First-principles data

Formula; Symmetry; Case; Theory; Remark; Result; measured
BrCl; Cmcm; -; mTASK; -; hole mass (harmonic mean over directions) 1.714 m_e; -
Ti2NiZn5; I4/mmm; -; HSE06; -; density of states within about 0.2 eV of the Fermi level 0.495 states/eV per atom; -
BaIr; R-3m; -; PBEsol; doubtful; spin polarisation near the Fermi level 6.22 %; -
ordered InSe0.875S0.125; R3m; -; HSE06+D3; -; energy of mixing from InS and InSe in the R-3m structure 1.542 meV/atom; -
Ti4Cu3; P6/mmm; -; r2SCAN; -; bulk modulus 137 GPa; -
zinc-blende CdTe; F-43m; -; DD-r2SCANH; -; "calculated widest gap near the Fermi level 1.651 eV; calculated gap between filled and empty levels 1.651 eV"; band gap = 1.44 eV
Mn5Si3-type Y5Si3; -; Na substituting for Si, 1 in 12; PBEsol; -; substitution energy 3.7 eV; -
AuZnGe; F-43m; -; SevenNet-l3i5 (machine-learned potential); -; "shear modulus (Hill average) 2.76 GPa; Young's modulus (Hill average) 8.18 GPa; elastic constant C11 81.91 GPa; elastic constant C12 79.26 GPa; elastic constant C44 4.49 GPa; Poisson's ratio (Hill average) 0.483"; -
CrMnRuSb; F-43m; (110) face, 6.5 Å film; HSE06; -; work function 4.4 eV; -
Pt3SeS5; Cm; sheet, 1 layer; r2SCAN+rVV10; doubtful; mean electron mass 0.38 m_e; -
YZrSb; I4/mmm; Ga substituting for Sb, 1 in 10; HSE06; doubtful: it includes the strain energy of another functional's geometry; substitution energy 1.5 eV; -
Cu3AsS4; P-43m; Te substituting for S, 1 in 16; PBEsol; -; density of states within about 0.4 eV of the Fermi level 0.417 states/eV per atom; -
PbO2; Pnma; (100) face, 12.2 Å film; HSE06; doubtful: this k-mesh is coarse for a metal; electron affinity 7.2 eV; -
Mg2FeGa3; P63/mmc; neutral Mg-on-Fe antisite, 36-atom cell, from the pure elements; PBEsol; -; defect formation energy 0.7 eV; -
PtS2; Pbca; sheet, 1 layer; r2SCAN+rVV10; -; "mean distance to the nearest neighbour 2.183 Å; height between the outermost atoms 1.297 Å; lattice constant a 5.406 Å; lattice constant b 5.504 Å"; -
CaCu2GaGe; Imm2; (100) face, 12.0 Å film; r2SCAN+SOC; doubtful: it includes the strain energy of another functional's geometry; surface energy 1.1 J/m2; -
Hf2AlSi2; Immm; -; LDA; -; density of states within about 0.2 eV of the Fermi level 0.410 states/eV per atom; -
ZnSnGe2O7; C2; neutral antisite Zn on the Ge sublattice, 33-atom cell, from the pure elements; r2SCAN+D3(BJ); -; defect formation energy 5.0 eV; -
Ni5Sn7; I4mm; In substituting for Sn (site 3 of 3), 1 in 21; r2SCAN; -; substitution energy -0.4 eV; -
CuFeSb; R3m; (11-20) surface, 6.1 Å film; r2SCAN; doubtful: the cells may differ in a second way, such as a distortion that only some of them made, so their differences needn't come from the stated change; work function 4.7 eV; -
ZrTa7Co2Ni2; Cmm2; -; EAM (force field); -; "shear modulus (Hill average) 52.67 GPa; Young's modulus (Hill average) 142.7 GPa; highest zone-centre vibration of the computed cell 300.9 cm⁻¹; energy of mixing from Ta4CoNi and Zr4CoNi in the Cmme structure -34.56 meV/atom; Poisson's ratio (Hill average) 0.354; longitudinal speed of sound in a polycrystal 4.100 km/s"; -
CrIr3Ru2; Amm2; -; MACE-MPA-0 (machine-learned potential); -; volume 14 Å³/atom; -
CrPt4PdP; P4/mmm; neutral antisite Pd on the P sublattice, 28-atom cell; PBEsol; -; "density of states within about 0.4 eV of the Fermi level 0.793 states/eV per atom; spin polarisation near the Fermi level 56.82 %; net spin moment of the cell 10.06 μB; largest spin moment on one atom 2.633 μB"; -
Cu2ZnSiSe4; Pmn21; Sb substituting for Zn, 1 in 4; r2SCAN+D3(BJ)-ATM; -; "net spin moment of the cell 1 μB; largest spin moment on one atom 0.334 μB"; -